{"formula": "AgCoNiAl3", "sg": "P3m1", "xc": "PET-OMat-S (machine-learned potential)", "average volume per atom [A^3/atom]": 13.4}
{"formula": "In4AlGa3P6As2", "sg": "Pm", "case": "-2.4% biaxial strain in the (001) plane", "xc": "DFT (PBE)", "average volume per atom [A^3/atom]": 23.4}
{"formula": "Cu₆AlSn", "sg": "Pmm2", "xc": "vdW-DF-cx", "average volume per atom [A^3/atom]": 13.2}
{"formula": "Ti2AlO4", "sg": "Fd-3m", "case": "at 3 GPa", "xc": "PET-OMat-S (machine-learned potential)", "average volume per atom [A^3/atom]": 10.3}
{"formula": "Al₃P₂As", "sg": "P3m1", "case": "-1% uniaxial strain along [0001]", "xc": "TPSS", "average volume per atom [A^3/atom]": 21.4}
{"formula": "tetragonal rutile SnO₂", "case": "-1.6% biaxial strain in the (001) plane", "xc": "rigid-ion Morse (force field)", "average volume per atom [A^3/atom]": 11.7, "experimental value": "unstrained SnO2 (P42/mnm): volume = 11.91 Å³/atom (diffraction)"}
{"formula": "BaCuCoAs₂", "sg": "I4̄m2", "case": "-2% biaxial strain in the (001) plane", "xc": "DFT (PBE)", "average volume per atom [A^3/atom]": 20.6}
{"formula": "W₂Mo₂Te₅SSe₂", "sg": "Cm", "case": "-1.2% biaxial strain in the (100) plane", "xc": "rVV10", "average volume per atom [A^3/atom]": 23.9}
{"formula": "BaEu2Zr2Te7", "sg": "Cccm", "xc": "PBE+U", "average volume per atom [A^3/atom]": 36.7}
{"formula": "MoSeTe", "sg": "P6̄m2", "case": "+2% biaxial strain in the (0001) plane", "xc": "DFT (LDA)", "average volume per atom [A^3/atom]": 22.0}
{"formula": "NbVO₅", "sg": "Cm", "case": "-1.2% biaxial strain in the (001) plane", "xc": "PET-MAD-S 1.6 (machine-learned potential)", "average volume per atom [A^3/atom]": 13.0}
{"formula": "PbSb", "sg": "P6/mmm", "xc": "DFT (PBEsol)", "average volume per atom [A^3/atom]": 29.5}
{"formula": "LiCuVO4", "sg": "Imma", "case": "-4.5% biaxial strain in the (010) plane", "xc": "DFT (PBEsol)", "average volume per atom [A^3/atom]": 9.5, "experimental value": "unstrained LiCuVO4 (Imma): volume = 10.29 Å³/atom (diffraction)"}
{"formula": "TiNbRu₂", "sg": "Fm3̄m", "case": "at 5 GPa", "xc": "DFT (r2SCAN)", "average volume per atom [A^3/atom]": 14.8}
{"formula": "Bi2ZrWO8", "sg": "C2", "case": "+1.2% biaxial strain in the (010) plane", "xc": "MACE-MPA-0 (machine-learned potential)", "average volume per atom [A^3/atom]": 14.1}
{"formula": "ZrTi₂MoN₄", "sg": "R3m", "case": "at 1.5 GPa", "xc": "CHGNet 0.3.0 (machine-learned potential)", "average volume per atom [A^3/atom]": 10.4}
{"formula": "ilmenite-type MgSnO₃", "sg": "R3̄", "xc": "rigid-ion Morse (force field)", "average volume per atom [A^3/atom]": 11.5}
{"formula": "Y₃ReB₇", "sg": "Cmcm", "case": "-1.6% biaxial strain in the (001) plane", "xc": "DFT (PBEsol)", "average volume per atom [A^3/atom]": 11.3, "experimental value": "unstrained Y3ReB7 (Cmcm): volume = 11.86 Å³/atom (diffraction)"}
{"formula": "W₃MoSe₄Te₄", "sg": "Cm", "case": "+1.6% biaxial strain in the (100) plane", "xc": "PBE+D3(BJ)", "average volume per atom [A^3/atom]": 22.5}
{"formula": "Zr3NiSi3", "sg": "C2/m", "xc": "DFT (PBE)", "average volume per atom [A^3/atom]": 16.6}
{"formula": "ZrSe₃", "sg": "P2₁/m", "xc": "GFN1-xTB (tight binding)", "average volume per atom [A^3/atom]": 22.0, "experimental value": "volume = 23.89 Å³/atom (diffraction)"}
{"formula": "Al₂CS", "sg": "P3m1", "xc": "PBEsol+D3", "average volume per atom [A^3/atom]": 15.3}
{"formula": "BaTiAg₂Sb₄", "sg": "P4mm", "xc": "DFT (LDA)", "average volume per atom [A^3/atom]": 24.2}
{"formula": "Cu3Au-type Pt₃In", "xc": "AM05", "average volume per atom [A^3/atom]": 15.9, "experimental value": "volume = 15.86 Å³/atom (diffraction)"}